Calculated properties

Calculations on LiFe$_2$RuO$_6$ in R3, no. 146 with r²SCAN+rVV10 yield a V/N of 10.0 A^3/atom.
With r²SCAN, we obtain for ordered MnSe$_{0.5}$S$_{0.5}$ in P4mm, no. 99 a V/N of 22.9 A^3/atom.
With r²SCAN+rVV10, we obtain for K2HgO2 in I4/mmm an enthalpy of formation of -1.23 eV atom⁻¹.
Calculations on PtSi$_4$P$_2$ in C2/m, no. 12 with HSE yield a calculated band gap of 0.00 eV.
Calculations on NiGeSe in P2$_1$3, no. 198 with r²SCAN yield a V/N of 16.3 A^3/atom.
Calculations on CsSnF$_5$ in P4/mmm, no. 123 with PBE0 yield a calculated band gap of 7.91 eV.
With r²SCAN+D4, we obtain for Bi$_2$Ge$_2$PoTe$_4$ in R3m, no. 160 a ρ$_{calc}$ of 7.39 g/cc.
With r²SCAN, we obtain for V3Sn in Pm-3n a shear modulus of 74 GPa and a Young's modulus of elasticity of 184 GPa.
With r²SCAN+rVV10, we obtain for CsLu$_5$Se$_8$ in C2/m, no. 12 a ρ$_{calc}$ of 6.84 g/cc, an energy relative to competing phases of 5 meV per atom and a cohesive energy of 5.31 eV atom⁻¹.
Calculations on GaCrSe$_2$ in R$\bar{3}$m, no. 166 with GGA-PBE yield a ρ$_{calc}$ of 5.53 g/cc, an energy relative to competing phases of 123 meV per atom, a cohesive energy of 3.39 eV atom⁻¹ and a total density of states (TDOS) at E$_F$ of 0.33 per eV per atom.
With PBEsol+DMFT at 600 K with a fixed double counting, paramagnetic, we obtain for Ca$_2$MnGe$_2$ in Cmcm, no. 63 (double counting: fixed, kelvin: 600) a DMFT gap in the paramagnetic phase of 0.0 eV, a largest dynamically screened local magnetic moment along a single axis in the paramagnetic phase (DMFT) of 3.5 μB and a largest instantaneous local magnetic moment along one axis from DMFT of 3.63 μB.
With r²SCAN, we obtain for Nb$_2$Mo$_2$Co$_7$Ga$_4$ in P$\bar{4}$2$_1$m, no. 113 a largest site-resolved magnetic moment of 1.47 μB, a saturation magnetization of 0.41 T, a magnitude of the spin polarization at the Fermi level of 99 % and an energy by which FM order is favored over the best competing order of 31 meV per magnetic atom.
In experiments on Fe3Sn (P63/mmc), the volume is 13.98 Å³/atom (diffraction). Calculations on Fe$_3$Sn in Fm$\bar{3}$m, no. 225 with GGA-PBE yield a V/N of 13.6 A^3/atom.
Calculations on FeMoO4Cl in P4/nmm with r²SCAN yield a calculated band gap of 1.89 eV.
With r²SCAN+U, we obtain for NiMn$_7$O$_{12}$ in C2/c, no. 15 a net magnetization of 1.25 μB/atom.
Calculations on LiYGa4 in P-6m2 with r²SCAN yield a net magnetization of 0.00 μB/atom.
Calculations on Mn$_3$F$_8$ in C2/m, no. 12 with r²SCAN+U+rVV10 yield a largest site-resolved magnetic moment of 4.13 μB, a saturation magnetization of 0.00 T and an energy by which FM order is favored over the best competing order of -8 meV per magnetic atom.
With r²SCAN, harmonic, we obtain for YbAuGe in P6$_3$/mmc, no. 194 a min. optical phonon freq. at Γ (DFT-r2SCAN, neg. if imag.) of -48 cm⁻¹, a highest q = 0 phonon frequency from the analytic part of the r2SCAN dynamical matrix of 196 cm⁻¹, a lowest r2SCAN phonon frequency at zone-boundary points q = G/2 (negative if imaginary) of -37 cm⁻¹, a largest imaginary phonon frequency (r2SCAN, given as negative, 0 if none) of -48 cm⁻¹ and a r²SCAN maximum phonon frequency ω$_{max}$ of 219 cm⁻¹.
With r²SCAN+rVV10, we obtain for BaCuO$_2$ in Cmcm, no. 63 a calculated band gap of 1.16 eV.
Calculations on LaNbO$_3$ in Pnma, no. 62 with r²SCAN yield a largest site-resolved magnetic moment of 0.65 μB and a saturation magnetization of 0.00 T.
Calculations on W2Re4BeB2 in Pbcn with r²SCAN yield a shear modulus of 189 GPa and a Young's modulus of elasticity of 482 GPa.
Calculations on FeCo$_3$ in Pm$\bar{3}$m, no. 221 with GGA-PBE yield a largest site-resolved magnetic moment of 2.62 μB, a saturation magnetization of 1.94 T, a magnitude of the spin polarization at the Fermi level of 67 % and an energy by which FM order is favored over the best competing order of 92 meV per magnetic atom.
Calculations on K2LiYP2 in P-4m2 with r²SCANh yield a V/N of 26.9 A^3/atom.
Calculations on Cu$_2$MgBr$_4$ in I$\bar{4}$2m, no. 121 with r²SCAN+rVV10 yield a V/N of 25.3 A^3/atom.
As measured, TaS2 (P63/mmc) has a formation enthalpy of -354 kJ/mol, or -1.223 eV/atom (powder, Kubaschewski's thermochemical tables). With r²SCAN+D4, we obtain for 2H-TaS$_2$ an enthalpy of formation of -1.22 eV atom⁻¹.
As measured, LiVSi2O6 (C2/c) has a volume of 10.33 Å³/atom (diffraction). Calculations on LiVSi$_2$O$_6$ pyroxene with r²SCANh yield a V/N of 10.3 A^3/atom.
With r²SCAN, we obtain for half-Heusler TiCoSb a net magnetization of 0.00 μB/atom.
With r²SCAN+rVV10, we obtain for Na2B3 in I4/mmm a bulk modulus B$_0$ of 54 GPa.
With r²SCAN+U, we obtain for MnScO4 in I41/amd an enthalpy of formation of -2.39 eV atom⁻¹.
Calculations on Rb$_2$HfF$_6$ in P$\bar{3}$m1, no. 164 with HSE yield a calculated minimum direct band gap of 9.30 eV, a ρ$_{calc}$ of 4.72 g/cc and an energy relative to competing phases of -17 meV per atom.
With r²SCAN, we obtain for Hf2Ni2H in Amm2 a ρ$_{calc}$ of 12.11 g/cc, a cohesive energy of 5.32 eV atom⁻¹ and a total density of states (TDOS) at E$_F$ of 0.437 per eV per atom.
Calculations on CaLaNi$_{10}$ in Immm, no. 71 with r²SCAN yield a calculated band gap of 0.00 eV.